When ordered Sn<sub>0.25</sub>Si<sub>0.75</sub> [Pmma, #51] (under uniaxial strain of -3% in the [001] direction) is calculated with rMS-RPBEl, the volume is 23.3 Å³ per atom.
We ran PET-OMAD-S (machine-learned potential) on Tl<sub>2</sub>BaTe<sub>4</sub> [Cccm, #66] and found that its shear modulus (Hill average) is 9.83 GPa, its Young's modulus (Hill average) is 25.59 GPa, its Poisson's ratio (Hill average) is 0.301, its longitudinal speed of sound in a polycrystal is 2.262 km/s, its transverse speed of sound in a polycrystal is 1.206 km/s and its elastic Debye temperature is 120.3 K.
We ran MACE-MPA-0 (machine-learned potential) on GaLuY<sub>2</sub>O [P4/mmm, #123] (under an applied pressure of 15 GPa) (remark: without LO-TO splitting) and found that its highest zone-center phonon frequency is 484 cm⁻¹.
We ran PBEsol on rock-salt RbI [Fm-3m, #225] and found that its volume is 48.6 Å³ per atom. When it is measured, the volume is 49.47 Å³/atom (diffraction).
When Sn<sub>4</sub>NiMn<sub>3</sub>Lu<sub>2</sub> [C222, #21] is calculated with HSE06 (remark: doubtful), the formation energy is -0.26 eV per atom.
When ordered Hf<sub>0.5</sub>Zr<sub>0.5</sub>Si [Amm2, #38] (keeping the HfZrGa<sub>2</sub> lattice) is calculated with PBEsol, the resistivity at 300 K is 18.1 μΩ cm.
We ran r2SCAN on TaTiSb [I4/mmm, #139] and found that its lattice constant a is 4.034 Å, its lattice constant c is 14.33 Å, its density is 9.982 g/cm³, its mean distance to the nearest neighbour is 2.813 Å, its shortest distance from Ta to its first shell of neighbours is 2.853 Å and its longest distance from Ta to its first shell of neighbours is 3.028 Å.
When TiNbMoGa [Cmm2] is calculated with PET-OMAD-S (machine-learned potential), the volume is 15.8 Å³ per atom.
We ran r2SCAN on ordered Ba<sub>0.5</sub>Sr<sub>0.5</sub>PtGe<sub>3</sub> [Amm2, #38] (under uniaxial strain of -1.5% in the [001] direction) and found that its volume is 21.0 Å³ per atom.
When perovskite ScGdO<sub>3</sub> (+3% strain along the [100] axis, no transverse cell relaxation) is calculated with PBEsol, the mean distance to the nearest neighbour is 2.131 Å, the shortest distance from Sc to its first shell of neighbours is 2.095 Å and the longest distance from Sc to its first shell of neighbours is 2.142 Å.
When Zr2AlN3 [Immm] is calculated with AM05 (remark: doubtful: it includes the strain energy of another functional's geometry), the formation energy is -1.48 eV per atom.
When HgBeC4N4S4 [I-4] is calculated with r2SCAN, the static dielectric constant is 5.2.
When AuMgP [P4/nmm, #129] is calculated with PET-MAD-S 1.6 (machine-learned potential), the volume is 18.1 Å³ per atom.
When CsBr [R3m] is calculated with r2SCAN, the volume is 48.7 Å³ per atom.
When AlB2-type ZrB<sub>2</sub> is calculated with optB86b-vdW, the formation energy is -1.06 eV per atom. Measurements on it find a formation enthalpy of -78 kcal/mol, or -1.13 eV/atom (hexagonal).
When ordered In<sub>0.25</sub>Ga<sub>0.25</sub>Al<sub>0.5</sub>P<sub>0.5</sub>Sb<sub>0.5</sub> [P2, #3] (-1.2% (001) biaxial strain) is calculated with PBEsol, the volume is 25.3 Å³ per atom.